Ra2LaBiO6 in C2/m was studied in PBEsol, where its volume equals 17.3 Å^3/atom. Tl2AgTaS4 in Cm, No. 8 was studied in r2SCAN+rVV10, where its volume equals 26.4 Å^3/atom. Experiment gives Tl2AgTaS4 (P21/c) a volume of 25.83 Å³/atom (diffraction).